crystal & space group & system & experimental value & functional & remark & volume per atom [Å3/atom] \\
\hline
Cs2BaPb2Te4 & C2/m & - & - & HSE06 & - & 45.2 \\
triclinic AsAu$_{4}$K$_{2}$P & #1 & - & - & PBEsol & - & 31.0 \\
PbFBr & P4/nmm & - & volume 22.10 Å³/atom (diffraction) & r2SCAN+rVV10 & - & 21.9 \\
orthorhombic Fe-Co-Pt-Ni compound Fe$_{8}$Co$_{3}$Pt$_{2}$Ni$_{3}$ & #38 & - & - & PET-OMat-S (machine-learned potential) & - & 12.0 \\
orthorhombic perovskite strontium zirconate & #62 & +1% isotropic strain within the (100) plane & unstrained SrZrO3 (Pnma): volume 13.79 Å³/atom (diffraction) & PET-OMat-S (machine-learned potential) & - & 14.3 \\
cubic Pb$_{3}$Po$_{4}$Sr & #221 & - & - & PBEsol & - & 36.3 \\
triclinic CuGeLiSe$_{3}$ & #1 & - & - & HSE06 & - & 22.5 \\
Rb2MgMnF6 & P4/mmm & - & - & r2SCAN & not the ground state & 14.2 \\
monoclinic ordered ZrS$_{1.5}$Se$_{0.5}$ & #6 & - & - & r2SCAN+D3(BJ) & - & 23.5 \\
monoclinic sodium hydrogen selenide & #9 & - & - & PET-OMAD-S (machine-learned potential) & - & 24.1 \\
cubic Ti-Ir compound Ti$_{5}$Ir$_{3}$ & #229 & - & - & WC & - & 14.8 \\
rhombohedral Mg$_{2}$SSe$_{4}$Zn$_{3}$ & #160 & - & - & r2SCAN & - & 23.4 \\
monoclinic Mg-Ga compound Mg$_{2}$Ga & #12 & - & Mg2Ga (P-62c): volume 20.15 Å³/atom (diffraction) & SevenNet-0 (machine-learned potential) & - & 20.9 \\
triclinic Ag$_{4}$In$_{4}$S$_{3}$Se$_{5}$ & #1 & +2% isotropic strain within the (001) plane & - & PBEsol & - & 26.4 \\
PtAl3 & P63/mmc & - & - & OFR2 & - & 15.7 \\
orthorhombic Hg$_{2}$MgS$_{2}$Se & #36 & - & - & SOGGA11 & - & 28.4 \\